| formula | symmetry | functional | remark | result | lab value |
|---|---|---|---|---|---|
| CuBS3 | P21/c | DFT-HSE06 | - | calculated Eg (direct) 2.22 eV | - |
| Cs2KRhF6 | Fm-3m | DFT-HSE06 | - | calculated Eg (direct) 4.64 eV | - |
| MnFeO(AsO4) | C2/c | PBE+U | - | calculated Eg (direct) 1.48 eV | - |
| Mn2FeCl6 | P42/mnm | r2SCAN+U+rVV10 | - | calculated Eg (direct) 3.25 eV | - |
| CdS2O7 (cadmium disulfate) | P21 | DFT-r2SCAN | - | calculated Eg (direct) 5.09 eV | - |
| α-strontium cyanamide | - | DFT-r2SCAN | - | calculated Eg (direct) 4.61 eV | - |
| FeVO4 (iron vanadate) | Cmmm | r2SCAN+U | - | calculated Eg (direct) 1.96 eV | FeVO4 (phase I, P-1): band gap = 2.1 eV |
| LiMgVO4 | I-4 | DFT-HSE06 | - | calculated Eg (direct) 5.58 eV | LiMgVO4 (Cmcm): band gap = 3.43 eV (powder, UV-Vis diffuse reflectance) |
| Cs2SeBr6 | Fm-3m | DFT-HSE06 | - | calculated Eg (direct) 2.76 eV | - |
| BaSiF6 (barium hexafluorosilicate) | R-3 | DFT-HSE06 | - | calculated Eg (direct) 10.51 eV | - |
| RbBiF6 (rubidium hexafluorobismuthate) | R-3 | PBE0 | - | calculated Eg (direct) 6.36 eV; density ρ 4.61 g cm⁻³; formation energy ΔEcp relative to the most competing phases -92 meV per atom | - |
| La2YbO4 | Fd-3m | DFT-r2SCAN | - | calculated Eg (direct) 0.33 eV | - |
| MgCd2WO6 | R3 | HSEsol | - | calculated Eg (direct) 4.51 eV; density ρ 7.41 g cm⁻³; formation energy ΔEcp relative to the most competing phases 18 meV per atom | - |
| Cs2Au2ICl5 | I4mm | DFT-HSE06 | - | calculated Eg (direct) 1.33 eV | - |
| Pb2AsO3Cl | R3 | HSE06+D3 | - | calculated Eg (direct) 3.46 eV; density ρ 6.83 g cm⁻³; formation energy ΔEcp relative to the most competing phases 71 meV per atom | - |
| LiSrSb | Pnma | HSEsol | - | calculated Eg (direct) 1.12 eV; calculated E_gap with SO coupling 0.95 eV; density ρ 4.50 g cm⁻³; formation energy ΔEcp relative to the most competing phases -87 meV per atom | - |
| LaAsTe | Pnma | DFT-HSE06 | - | calculated Eg (direct) 0.48 eV | - |
| AlOCl | Pmmn | DFT-HSE06 | - | calculated Eg (direct) 7.55 eV | - |
| Na2BaSiO4 | P-1 | DFT-r2SCAN | - | calculated Eg (direct) 4.69 eV | - |
| SnH4 (stannane) | I4/mmm | DFT-HSE06 | - | calculated Eg (direct) 3.05 eV | - |
| RaOs2O6 | P-1 | DFT-HSE06 | - | calculated Eg (direct) 1.73 eV; density ρ 10.03 g cm⁻³ | - |
| RbInH2 | I41/amd | DFT-HSE06 | - | calculated Eg (direct) 1.07 eV | - |
| CsCdBr3 (cesium cadmium bromide) | Pnma | HSEsol | - | calculated Eg (direct) 4.21 eV; density ρ 4.84 g cm⁻³; formation energy ΔEcp relative to the most competing phases 10 meV per atom | CsCdBr3 (P63/mmc): optical gap = 4.1 eV (experimental value quoted from earlier work); CsCdBr3 (hexagonal, P63/mmc): density = 4.77 g/cm³ |
| Cs2Nb3Cl9 | C2/m | r2SCAN+rVV10 | - | calculated Eg (direct) 1.23 eV | - |
| MnVO4 | Cc | r2SCAN+U | - | calculated Eg (direct) 0.66 eV | - |
| LiTi2Cl6 | C2/m | r2SCAN+U | - | calculated Eg (direct) 0.76 eV | - |
| BeGa2Se4 | I-4 | DFT-PBE | - | calculated Eg (direct) 1.69 eV | - |
| CsCd(NO2)3 (cesium cadmium nitrite) | R3 | DFT-PBE | - | calculated Eg (direct) 2.46 eV | - |
| CsAgSe | I4/m | DFT-HSE06 | - | calculated Eg (direct) 2.52 eV; density ρ 3.84 g cm⁻³; formation energy ΔEcp relative to the most competing phases -35 meV per atom | - |
| ThSnF6 | P3 | DFT-HSE06 | - | calculated Eg (direct) 6.00 eV | - |
| RbNdTe4 | P4/nbm | DFT-PBE | 4f levels left out | calculated Eg (direct) 0.97 eV | - |
| LuAgAu2O4 | P-1 | DFT-HSE06 | - | calculated Eg (direct) 2.38 eV | - |